Computed values

compound & space group & case & method & remark & result & experimental value \\
\hline
Ca$_{2}$PdZn$_{7}$ & P$\bar{4}$m2, #115 & neutral Zn monovacancy (site 5 of 5), 30-site supercell & r²SCAN & - & density of states within about 0.4 eV of the Fermi level 0.381 states/eV per atom & - \\
La$_{2}$Pd$_{2}$Pb & P4/mbm, #127 & Al atom occupying a Pb lattice site, on 1 of 6 sublattice sites & PET-MAD-S 1.6 (machine-learned potential) & - & substitution energy 0.5 eV & - \\
tetragonal ZrO$_{2}$ & - & - & r²SCAN & - & lattice constant a 3.601 Å; lattice constant c 5.228 Å & a = 3.599, c = 5.159 Å (powder X-ray diffraction) \\
W2Mo3Se10 & Cm & sheet, 1 layer & r²SCAN+D3(BJ) & - & ionization potential 5.5 eV & - \\
Ca$_{2}$Au$_{4}$Ga$_{3}$Sn & P$\bar{4}$m2, #115 & neutral Sn antisite on the Ga site (4-fold site), 30-atom supercell, referenced to the pure elements & AM05 & doubtful: it includes the strain energy of another functional's geometry & defect formation energy 0.1 eV & - \\
Mg$_{7}$Sb & Fm$\bar{3}$m, #225 & - & r²SCAN & - & lattice constant a 8.963 Å & - \\
Cu3Au-type PdCu$_{3}$ & - & In atom occupying a Pd lattice site, on 1 of 8 sublattice sites & GGA-PBEsol & doubtful & density of states within about 0.4 eV of the Fermi level 0.296 states/eV per atom & - \\
Mg$_{2}$ZnCdSSe$_{3}$ & Cm, #8 & - & GGA-PBEsol & - & energy of formation -0.9 eV per atom & - \\
ZrAgZn$_{2}$ & P4/mmm, #123 & Al atom occupying a Zn lattice site, on 1 of 16 sublattice sites & GGA-PBEsol & - & substitution energy -0.3 eV & - \\
MgY$_{2}$HfO$_{6}$ & P2$_{1}$/c, #14 & neutral Y monovacancy, 40-site supercell & r²SCAN & - & theoretical widest gap near the Fermi level 4.651 eV; theoretical gap between filled and empty levels 0.285 eV & - \\
Sc$_{3}$IrGa$_{2}$Al$_{3}$ & - & (10$\bar{1}$0)-oriented slab, around 12 Å in thickness, indices relative to the ordered structure's axes & HSE & - & density of states within about 0.2 eV of the Fermi level 0.383 states/eV per atom & - \\
pilsenite (Bi$_{4}$Te$_{3}$) & - & S atom occupying a Te lattice site (6-fold site), on 1 of 12 sublattice sites & optB88-vdW & doubtful: the k-points may have missed a band edge, or a crossing of bands & theoretical gap between filled and empty levels 0.070 eV & - \\
MgCd2Te3 & Cm & neutral Te vacancy (site 5 of 6), 36-atom cell & HSE & - & theoretical widest gap near the Fermi level 1.845 eV; theoretical gap between filled and empty levels 1.845 eV & - \\
TiNbMoCo & Imm2, #44 & - & PET-OMat-S (machine-learned potential) & without LO-TO splitting & top optical phonon 267 cm⁻¹ & - \\
ScFe$_{2}$SnO$_{6}$ & R3, #146 & Bi atom occupying a Sn lattice site, on 1 of 4 sublattice sites & LDA & doubtful: it includes the strain energy of another functional's geometry & substitution energy 0.9 eV & - \\
GdWO$_{4}$Cl & C2/m, #12 & Br atom occupying a Cl lattice site, on 1 of 4 sublattice sites & r²SCAN & - & net spin moment of the cell 28 μB; largest spin moment on one atom 6.754 μB & - \\
ZnTiNb$_{2}$O$_{8}$ & P2, #3 & neutral Nb monovacancy (4-fold site), 24-site supercell & DD-RSH-CAM & - & theoretical gap between filled and empty levels 1.075 eV; net spin moment of the cell 5 μB; largest spin moment on one atom 1.169 μB & - \\
TiIrAl5 & P4/mmm & - & HISS & - & density of states within about 0.4 eV of the Fermi level 0.292 states/eV per atom & - \\
LiSc$_{2}$RuO$_{6}$ & P2$_{1}$/c, #14 & neutral O monovacancy (site 2 of 3), 40-site supercell & r²SCAN+D3(BJ) & not the ground state & net spin moment of the cell 10 μB; largest spin moment on one atom 1.708 μB & - \\
MnGaSn & - & (001)-oriented slab, thickness of about 12 Å, with substitution of the outermost Sn by Zn & GGA-PBEsol & - & mean distance to the nearest neighbour 2.554 Å; height between the outermost atoms 9.097 Å; distance from a replaced site to the nearest atom of the rest of the film 2.526 Å & - \\
Ta$_{2}$W$_{3}$ & P4/mmm, #123 & (1 0 1)-oriented surface, film thickness 12.5 Å & GGA-PBEsol & - & surface energy 3.9 J/m² & - \\
ordered Si$_{0.5}$Sn$_{0.5}$ & P3m1, #156 & - & GGA-PBEsol & - & theoretical widest gap near the Fermi level 0.218 eV; theoretical gap between filled and empty levels 0.218 eV & - \\
Sc5As4Se & C2/m & Sb substituting for As (site 2 of 2), 1 in 12 & r²SCAN & - & density of states within about 0.4 eV of the Fermi level 0.231 states/eV per atom & - \\
MgZrSb & P4/nmm & (001) surface, 14.7 Å film & WC & - & density of states within about 0.2 eV of the Fermi level 0.323 states/eV per atom & - \\